Computed values

WC predicts that NbAs (space group I41md) (-2% biaxial strain in the (001) plane) has a calculated energy gap of 0.00 eV. When unstrained NbAs (I41md) is measured, the band gap is 0 eV (metallic, no gap).
PBEsol predicts that an atomically thin sheet of gallium(II) sulfide (+0.8% uniaxial strain along the shortest lattice vector) has a mean NN distance of 2.330 Å, a thickness d from the bottommost to the topmost atom of 4.596 Å, a minimum first-shell distance around Ga of 2.330 Å, a longest Ga–X distance (X = first-shell neighbor) of 2.433 Å and a transverse in-plane strain ε_trans of -0.215 %.
PBE+D3(BJ) predicts that Sn5MgO6 (space group P4mm) ((001) biaxial strain, ε_∥ = +2.4%, ε_⊥ = 0) has a mean NN distance of 2.205 Å, a minimum first-shell distance around Sn of 2.254 Å and a longest Sn–X distance (X = first-shell neighbor) of 2.289 Å.
HSE06@PBE gives AgCsO (space group I4/mmm) a calculated energy gap of 2.90 eV.